compound & symmetry & case & method & remark & result & lab value \\
\hline
yttrium titanium iridium oxide (Y$_{7}$TiIr$_{16}$O$_{48}$) & P31m & - & r2SCAN & the magnetic order is undecided & largest atomic magnetic moment 0.64 μ_B; net magnetization 0.00 T; absolute value of the spin polarization at E$_{F}$ 0.00 %; energy of the lowest non-ferromagnetic order relative to the ferromagnetic state -4 meV per magnetic atom & - \\
mercury cadmium beryllium telluride (Hg$_{2}$CdBe$_{3}$Te$_{6}$) & Fdd2 & - & r²SCAN+rVV10 & - & E$_{f}$ -0.36 eV/atom & - \\
Zr9Au4C6 & R-3m & - & r2SCAN & - & atomic volume 15.9 Å3/atom & - \\
hexagonal Nd(OH)$_{3}$ (11$\bar{2}$0) & - & - & r2SCAN & - & specific surface energy 0.48 J m-2 & - \\
zinc oxide (ZnO) & Cmmm & - & r2SCAN & - & E$_{f}$ -1.55 eV/atom & ZnO (zincite, P63mc): formation enthalpy = -348.28 kJ/mol (298 K) \\
MgWO$_{4}$·H$_{2}$O & P$\bar{1}$ & - & r2SCAN & - & atomic volume 11.1 Å3/atom & - \\
monoclinic GaTe & C2/m & - & HSE06 & - & calculated band gap E$_{g}$ 1.72 eV & band gap = 1.69 eV \\
RbBaZrNbO$_{6}$ & F$\bar{4}$3m & - & r2SCAN & - & atomic volume 14.1 Å3/atom & - \\
CaLaCe$_{2}$Al$_{3}$SiO$_{12}$ & C2/c & - & r²SCAN+U & - & E$_{f}$ -3.57 eV/atom & - \\
copper nickel oxide (CuNiO$_{2}$) & R$\bar{3}$m & - & r2SCAN & - & atomic volume 10.3 Å3/atom & - \\
YNi3B2 & P6/mmm & (11-21) surface, no spin & r2SCAN & - & work function φ 3.84 eV & - \\
SbSe2 & C2/m & - & HSE06 & - & calculated minimum direct band gap 1.29 eV & - \\
ScCuAl2 & Fm-3m & - & r2SCAN & - & net magnetization 0.00 μB per atom & - \\
W$_{4}$Si$_{8}$N$_{16}$F & P$\bar{6}$m2 & - & r2SCAN & - & calculated band gap E$_{g}$ 0.00 eV & - \\
Ni2GaO4 & Fd-3m & - & r2SCAN & - & atomic volume 9.8 Å3/atom & - \\
LiCa3RuO6 & R-3c & - & r2SCAN & - & calculated density 4.11 g/cm³; decomposition energy (negative if stable) -31 meV/atom; cohesion energy 5.35 eV/atom & - \\
KVO2(OH)2 & Fdd2 & - & r2SCAN & - & modulus of rigidity (G) 13 GPa; Young's modulus of elasticity 33 GPa & - \\
calcium palladium aluminum silicide (CaPd$_{3}$AlSi) & P$\bar{6}$m2 & - & r2SCAN & - & atomic volume 17.4 Å3/atom & - \\
KLiAgSbS4 & I-4 & - & r²SCAN+rVV10 & - & net magnetization 0.00 μB per atom & - \\
GaAl(BO3)2 & P2/c & neutral O vacancy, O-rich & r2SCAN & - & formation energy E$_{f}$ 6.26 eV & - \\
yttrium silver antimonide (Y$_{5}$Ag$_{2}$Sb) & I4/mcm & - & r²SCAN+rVV10 & - & calculated density 6.12 g/cm³; decomposition energy (negative if stable) 17 meV/atom; cohesion energy 4.37 eV/atom; D(E$_{F}$) 0.84 per eV per atom & - \\
Er1 Rh2 Si3 & P6/mmm & (10-11) surface plane & PBEsol & - & specific surface energy 1.57 J m-2 & - \\
strontium indium oxide (SrIn$_{2}$O$_{4}$) & Pnma & - & r²SCANh & - & atomic volume 13.2 Å3/atom & volume = 13.10 Å³/atom (diffraction) \\
PbBi2O4 & R-3m & - & HSE06 & - & calculated band gap E$_{g}$ 2.99 eV & - \\
potassium lead mercury telluride (K$_{2}$PbHgTe$_{4}$) & I$\bar{4}$2m & - & r²SCAN+rVV10 & - & E$_{f}$ -0.62 eV/atom & - \\
BaCe2O4 & Pnma & - & HSE06 & - & calculated minimum direct band gap 2.00 eV & - \\
Fr2Au & P-3m1 & (0001) surface & r²SCAN+rVV10 & - & work function φ 1.90 eV & - \\
LiCr4Rh(CO)20(C2HNF2)3(CN)F2 & P1 & - & r²SCAN+rVV10 & - & modulus of rigidity (G) 7 GPa; Young's modulus of elasticity 19 GPa & - \\
TcTe$_{7}$S$_{4}$O$_{27}$Cl & P1 & - & r²SCAN+rVV10 & - & E$_{f}$ -1.23 eV/atom & - \\
Au2SiO3 & C2/c & - & HSE06 & - & calculated band gap E$_{g}$ 2.54 eV & - \\
K$_{3}$Na$_{9}$BiNb$_{3}$O$_{16}$ & R3m & - & HSE06 & - & calculated band gap E$_{g}$ 4.02 eV & - \\
lanthanum yttrium oxide (LaYO$_{3}$) & R$\bar{3}$ & (02$\bar{2}$1) facet & r2SCAN & - & specific surface energy 0.87 J m-2 & - \\